hybrid DFT (HSE06) gives an isolated sheet of Ge2PBr a theoretical smallest valence-to-conduction band gap at the same k-point of 1.844 eV.

revPBE gives AlB2N3 (space group #186) ((0001) in-plane biaxial strain of -0.5%) a theoretical smallest valence-to-conduction band gap at the same k-point of 4.975 eV.

DFT (LDA) predicts that AlB3N4 (space group #25) has a theoretical smallest valence-to-conduction band gap at the same k-point of 2.713 eV.

HSE06@PBE predicts that Zn2HgSeTe2 (space group #119) has a theoretical smallest valence-to-conduction band gap at the same k-point of 0.834 eV.

GW (G0W0@LDA) predicts that zinc-blende GaN (space group #216) ((001) in-plane biaxial strain of +2%) has a theoretical smallest valence-to-conduction band gap at the same k-point of 2.764 eV. Experiment gives unstrained GaN (zincblende, F-43m) a band gap of 3.23 eV (direct, modulated photoreflectance).

DFT (r2SCAN) predicts that Cd3STe2 (space group #119) (ε_biax = +2% in the (100) plane, all other strains zero) has a theoretical smallest valence-to-conduction band gap at the same k-point of 0.841 eV.

DFT (PBEsol) predicts that PbSrZr2O6 (space group Fm-3m) has a theoretical smallest valence-to-conduction band gap at the same k-point of 3.155 eV.

hybrid DFT (HSE06) gives LuLaO3 (space group #156) a theoretical smallest valence-to-conduction band gap at the same k-point of 5.935 eV. In the lab, LuLaO3 (Pnma) shows an optical gap of 5.6 eV (at an unstated temperature, on a single crystal).

PBE0@PBE predicts that PbZnS2 (space group P-4m2) has a theoretical smallest valence-to-conduction band gap at the same k-point of 2.894 eV.

HSE06@PBE predicts that defect chalcopyrite Ga2HgSe4 (space group #82) has a theoretical smallest valence-to-conduction band gap at the same k-point of 1.777 eV. When Ga2HgSe4 (I-4) is measured, the smallest direct gap is 1.95 eV (thiogallate, 300 K, optical).

DFT (PBEsol) gives argutite (GeO2) (P = 3 GPa) a theoretical smallest valence-to-conduction band gap at the same k-point of 1.714 eV. In the lab, GeO2 (rutile, P42/mnm) at ambient pressure shows a band gap of 4.68 eV (10 K, optical absorption).

HSE06@PBE predicts that ordered Ga0.5Al0.5N (space group #156) (ε_biax = +2% in the (0001) plane, all other strains zero) has a theoretical smallest valence-to-conduction band gap at the same k-point of 3.868 eV.

PBE+rVV10L predicts that cubic SnBaO3 has a theoretical smallest valence-to-conduction band gap at the same k-point of 0.987 eV. When it is measured, the smallest direct gap is 3.1 eV (cubic perovskite, single crystal, optical transmission).

AM05 gives cubic perovskite AlBiO3 (space group Pm-3m) (at 5 GPa) a theoretical smallest valence-to-conduction band gap at the same k-point of 1.940 eV.

GW (G0W0@PBEsol) gives Li2O (space group #224) a theoretical smallest valence-to-conduction band gap at the same k-point of 5.035 eV.

DFT (LDA) gives ordered In0.25Ga0.25Al0.5N (space group #111) (ε_biax = +4.5% in the (100) plane, all other strains zero) a theoretical smallest valence-to-conduction band gap at the same k-point of 1.465 eV.